Calculated properties

When Sc2AgAsTe2 in R-3m, No. 166 is calculated with r2SCAN+rVV10, the volume is 23.9 Å³ per atom.
We ran r2SCAN+U on Fe3Ge2O8 in P2_1/c, No. 14 and found that its free path beyond which half of the heat is carried at 300 K by the Boltzmann equation in r2SCAN+U is 70.4 nm and its share of the heat-carrying phonons' scattering that is by four-phonon collisions at 300 K by the Boltzmann equation in r2SCAN+U is 3.2 %.
When GaIn2NaF6 in Fm-3m, No. 225 is calculated with r2SCAN, the magnetic moment is 0.00 μB per atom.
Measurements on Tl3AsSe3 (R3m) find a thermal conductivity of 0.35 W/(m K) (295 K). When Tl3AsSe3 in P2_13, No. 198 (temperature: 300) is calculated with r2SCAN+rVV10, the lattice thermal conductivity in its best direction at 300 K by the Boltzmann equation in r2SCAN is 0.31 W/(m K), the mean lattice thermal conductivity with one isotope of each element at 300 K by the Boltzmann equation in r2SCAN is 0.31 W/(m K), the share of the heat-carrying phonons' scattering that is by four-phonon collisions at 300 K by the Boltzmann equation in r2SCAN is 15.1 %, the free path beyond which half of the heat is carried at 300 K by the Boltzmann equation in r2SCAN is 7.7 nm, the lattice thermal conductivity along a at 300 K by the Boltzmann equation in r2SCAN is 0.31 W/(m K) and the lattice thermal conductivity along b at 300 K by the Boltzmann equation in r2SCAN is 0.31 W/(m K).
We ran r2SCAN on a (010)-oriented surface of Al3Au9Sm2 in C2/c, No. 15 and found that its work function is 3.88 eV.
When AuI in F-43m, No. 216 is calculated with r2SCAN+rVV10, the magnetic moment is 0.00 μB per atom.
When TaOBr3 in P2_1/m, No. 11 is calculated with r2SCAN+rVV10, the magnetic moment is 0.00 μB per atom.
When Mg2BN2Br in P-6m2, No. 187 is calculated with r2SCAN, the formation energy is -1.24 eV per atom.
Experiment gives CrCuO2 (R-3m) a thermal conductivity of 5.5 W/(m K) (polycrystal, 300 K). We ran HSE06 on CrCuO2 in R-3m, No. 166 (temperature: 300) (remark: without scattering by spins) and found that its lattice thermal conductivity in its best direction at 300 K by the Boltzmann equation in HSE06 is 94.72 W/(m K), its mean lattice thermal conductivity with one isotope of each element at 300 K by the Boltzmann equation in HSE06 is 86.02 W/(m K), its lattice thermal conductivity along a at 300 K by the Boltzmann equation in HSE06 is 77.98 W/(m K), its lattice thermal conductivity along b at 300 K by the Boltzmann equation in HSE06 is 77.98 W/(m K) and its lattice thermal conductivity along c at 300 K by the Boltzmann equation in HSE06 is 94.72 W/(m K).
When Bi2Al9CaSb7Te in R3m, No. 160 is calculated with r2SCAN, the volume is 30.4 Å³ per atom.
We ran linear response in r2SCAN on In5S7 in C2/m, No. 12 and found that its electron-phonon coupling λ is 0.35.
We ran r2SCAN on ZnHg2 in Pnnm, No. 58 and found that its magnetic moment is 0.00 μB per atom.
We ran r2SCAN+rVV10 on Mg6(NO3)(OH)7F4 in P21 and found that its formation energy is -2.16 eV per atom.
When BeZnO2 in P4_12_12, No. 92 (wavelength: 193, thickness: 1200, diameter: 40, bias: 3, gap: HSE06, bands: semilocal, electron mobility: 186) is calculated with AMSET (on r2SCAN's bands) (remark: with an input set by hand), the mobility of holes in the photodiode is 10.6 cm²/(V s).
When ordered TaGe0.5Si1.5 in P4mm, No. 99 is calculated with r2SCAN, the bulk modulus is 183 GPa.
When AlGdTeO6 in P-31c, No. 163 is calculated with HSE06, the calculated band gap is 5.55 eV.